With r2SCAN meta-GGA, we obtain for Sr₂RhIrSn₄ [Amm2, no. 38] an electronic density of states N(EF) with SO coupling of 0.43 per eV per atom. With r2SCAN meta-GGA, we obtain for cupric molybdate [Cmcm, no. 63] a formation energy of -1.60 eV per atom. In experiments on CuMoO4 (P-1), the formation enthalpy is -225 kcal/mol (298 K). Calculations on CsFeCr₂O₈ [C2/m, no. 12] with r2SCAN+U shifted to the HSE06 gap yield a photon energy at which the direct absorption coefficient reaches 1 μm⁻¹ of 3.36 eV, a calculated absorption onset relative to the band gap of 0.22 eV, a photon energy at which the direct absorption coefficient reaches 10 μm⁻¹ of 3.46 eV, a linear absorption coefficient (direct transitions, 589 nm) of 0.00 per μm and an ideal solar cell efficiency for a 0.5 μm thick absorber with direct absorption only of 2.1 %. Calculations on MgMoSn₄ [I4/mcm, no. 140] with r2SCAN meta-GGA yield a single-crystal elastic constant C11 of 159 GPa, a single-crystal elastic constant C12 of 32.9 GPa, a single-crystal elastic constant C13 of 35.2 GPa, a single-crystal elastic constant C33 of 134 GPa, a single-crystal elastic constant C44 of 22.1 GPa and a single-crystal elastic constant C66 of 57.0 GPa. With r2SCAN meta-GGA, we obtain for LaAgAl [Imm2, no. 44] a La 5d PDOS at EF (states/eV/La atom) of 0.90, a La 4f PDOS at EF (states/eV/La atom) of 0.068, an Ag 4d PDOS at EF (states/eV/Ag atom) of 0.044 and an Al 3p PDOS at EF (states/eV/Al atom) of 0.34. With r2SCAN meta-GGA, we obtain for YNi₃B₂ [P6/mmm, no. 191] a main component Vzz of the EFG tensor at Y of 11.2 ×10²¹ V/m², a quadrupole asymmetry parameter for yttrium of 0.00, a main component Vzz of the EFG tensor at B of -0.62 ×10²¹ V/m², a quadrupole asymmetry parameter for boron of 0.00, an absolute value of the nuclear quadrupole coupling constant of boron of 0.606 MHz and a highest B NQR frequency of 0.303 MHz. Calculations on K₂Sr₃Br₈ [C2/m, no. 12] with r2SCAN+rVV10 yield an electron m* (∥ b) of 0.38 m₀, a me* (6° from [001]) of 0.40 m₀ and an electron eff. mass (6° off the (100) normal) of 0.44 m₀. With r2SCAN+rVV10, we obtain for TlOsOBr₄ [C2/m, no. 12] an electronic DOS at the Fermi energy of 0.36 per eV per atom. Calculations on YInSn₂Cl₈ [P1̄, no. 2] with r2SCAN+rVV10 yield a mean Y Bader volume of 14.2 Å3, a mean In Bader volume of 31.4 Å3, a mean Sn Bader volume of 25.2 Å3 and a mean Cl Bader volume of 31.8 Å3. With r2SCAN meta-GGA, we obtain for Cs₂NpF₈ [I4/mmm, no. 139] a Np spin moment magnitude (with SOC) of 0.85 Bohr magnetons and a net spin magnetic moment including spin–orbit interaction of 0.90 μB per formula unit. Calculations on C₁₀H₁₅N₃O₂ [P2/c, no. 13] with HSE06 hybrid DFT yield a calculated band-gap energy of 2.27 eV. Calculations on BaSrCaFeO₆ [F4̄3m, no. 216] with r2SCAN+U yield a volume per atom of 13.5 Å^3/atom. With r2SCAN meta-GGA, we obtain for SrPdZnGa₂ [I4̄m2, no. 119] a main component Vzz of the EFG tensor at Sr of -0.68 ×10²¹ V/m², a quadrupole asymmetry parameter for strontium of 0.00, an absolute value of the nuclear quadrupole coupling constant of strontium of 5.04 MHz, a highest Sr NQR frequency of 0.840 MHz, a main component Vzz of the EFG tensor at Pd of 4.75 ×10²¹ V/m² and a quadrupole asymmetry parameter for palladium of 0.00. With r2SCAN meta-GGA, we obtain for Hf2CoCuGe2 [P3m1] an absolute value of the nuclear quadrupole coupling constant of copper of 6.67 MHz and a highest Cu NQR frequency of 3.34 MHz. Calculations on AuSn₃Se₂ [I4/mmm, no. 139] with r2SCAN+rVV10 yield a λ_dip (reflectance) of 480 nm and a dip reflectance of 55 %. Calculations on gallium(III) phosphate [R3̄, no. 148] with r2SCAN shifted to the HSE06 gap yield a static refractive index n(0) of 1.35, an electronic dielectric constant of 1.83, a refractive index at 589 nm of 1.36, a long-wavelength refractive-index anisotropy of 0.000, a birefringence value (Δn) at λ = 589 nm of 0.000 and an Abbe number of 71. Experiment gives GaPO4 (P3121) an electronic permittivity of 2.57 (optical). Experiment gives GaPO4 (cristobalite type) a refractive index of 1.56 (at 589 nm). Calculations on AgAu₆Al₂ [C2/m, no. 12] with r2SCAN meta-GGA yield an ε2 at 3 eV excluding the intraband (Drude) term of 5.7 and an ε2 at 5 eV excluding the intraband (Drude) term of 4.4. Calculations on Ba₂SrRe₂N₆ [C2/m, no. 12] with r2SCAN meta-GGA yield a main component Vzz of the EFG tensor at Ba of 7.27 ×10²¹ V/m², a quadrupole asymmetry parameter for barium of 0.46, an absolute value of the nuclear quadrupole coupling constant of barium of 41.5 MHz, a highest Ba NQR frequency of 21.5 MHz, a main component Vzz of the EFG tensor at Sr of -6.80 ×10²¹ V/m² and a quadrupole asymmetry parameter for strontium of 0.12. With r2SCAN meta-GGA, we obtain for Fe₆PdPt [Cmmm, no. 65] a logarithmic volume derivative of the magnetic moment of 0.37 and a bulk modulus (K) of 186 GPa. With r2SCAN meta-GGA, we obtain for Li2AgPaSe4 [P2/m] a main component Vzz of the EFG tensor at Ag of 1.39 ×10²¹ V/m² and a quadrupole asymmetry parameter for silver of 0.88. With r2SCAN+rVV10, we obtain for C₉H₃Co₂FO₆ [C2/c, no. 15] a single-crystal elastic constant C11 of 34.8 GPa, a single-crystal elastic constant C12 of 35.5 GPa, a single-crystal elastic constant C13 of 34.2 GPa, a single-crystal elastic constant C22 of 185 GPa, a single-crystal elastic constant C23 of 55.1 GPa and a single-crystal elastic constant C33 of 136 GPa. With r2SCAN meta-GGA, we obtain for ZnIn₇ [Fm3̄m, no. 225] a C_abs/V of a small sphere in water (400–700 nm) of 3.1 μm²/μm³ and a C_abs/V of a small sphere in water (700–1350 nm) of 0.96 μm²/μm³. Calculations on Li₂CaThS₄ [P2/m, no. 10] with r2SCAN meta-GGA yield a DOS effective mass md* of the conduction band of 0.92 m₀, a 300 K effective density of conduction-band states NC of 2.2e+19 cm⁻³, an energy separation between the two lowest conduction bands of 0.97 eV, a hole eff. mass of 1.4 m₀, a DOS effective mass m*_DOS (holes) of 3.6 m₀ and a hole effective density of states (Nv) at 300 K of 1.7e+20 cm⁻³. Calculations on MnPSe3 [R-3] with r2SCAN+rVV10 yield a ∂Eg/∂p of -75.8 meV/GPa, a calculated volume deformation potential of the band gap aV of 1.81 eV, a calculated volume deformation potential of the minimum direct band gap of 1.37 eV, a logarithmic volume derivative of the magnetic moment of 0.08 and a bulk modulus (K) of 23.9 GPa. As measured, MnPSe3 (R-3) has a bulk modulus of 35 GPa (powder, high-pressure XRD equation of state). Calculations on AgGeF₆ [C2/m, no. 12] with r2SCAN+rVV10 yield an effective electron mass at 5° to the ab-plane normal of 5.9 m₀, an electron m* (∥ b) of 15 m₀ and an effective electron mass at 5° to the a direction of 15 m₀. With r2SCAN meta-GGA, we obtain for Zr4PdCu3 [Cm] a product of resistivity and electron mean free path along the least favourable axis of 34.0 ×10⁻¹⁶ Ω m². Calculations on 3R-tantalum carbosulfide [R3̄m, no. 166] with r2SCAN+rVV10 yield a formation energy of -1.08 eV per atom. Calculations on K₂Pa₂PuSe₆ [C2/m, no. 12] with r2SCAN+rVV10 yield a main component Vzz of the EFG tensor at K of -1.12 ×10²¹ V/m², a quadrupole asymmetry parameter for potassium of 0.09, an absolute value of the nuclear quadrupole coupling constant of potassium of 1.63 MHz and a highest K NQR frequency of 0.817 MHz. Calculations on MnAl₂Te₄ [I4̄, no. 82] with r2SCAN+rVV10 yield a max. atomic-sphere spin moment ms of 4.38 Bohr magnetons. With r2SCAN meta-GGA, we obtain for CeScO₂Se [P4mm, no. 99] a main component Vzz of the EFG tensor at Sc of 5.25 ×10²¹ V/m², a quadrupole asymmetry parameter for scandium of 0.02, an absolute value of the nuclear quadrupole coupling constant of scandium of 27.9 MHz, a highest Sc NQR frequency of 5.99 MHz, a main component Vzz of the EFG tensor at O of -1.30 ×10²¹ V/m² and a quadrupole asymmetry parameter for oxygen of 0.30. With r2SCAN+rVV10, we obtain for vanadium trifluoride oxide [Pca2₁, no. 29] an absolute value of the nuclear quadrupole coupling constant of oxygen of 2.58 MHz and a highest O NQR frequency of 0.718 MHz. Calculations on LiPbYCl₆ [P3̄1c, no. 163] with r2SCAN+rVV10 yield a mean Li Bader volume of 3.6 Å3, a mean Pb Bader volume of 24.2 Å3, a mean Y Bader volume of 13.9 Å3 and a mean Cl Bader volume of 32.5 Å3.